Simulation summary

In experiments on NaCrSe2 (R-3m) at ambient pressure, the saturation moment per atom is 0.75 μB (single crystal, in a saturating field, 2 K, SQUID magnetometry).
Task: estimate the DFT (r2SCAN) result for NaCrSe<sub>2</sub> (P-3m1) (at 3 GPa).
Answer: magnetic moment 0.75 Bohr magnetons per atom

Task: estimate the DFT (PBEsol) result for RhIn<sub>3</sub> (P4<sub>2</sub>/mnm) (at 4 GPa).
Answer: mean atomic volume 20.8 Å3/atom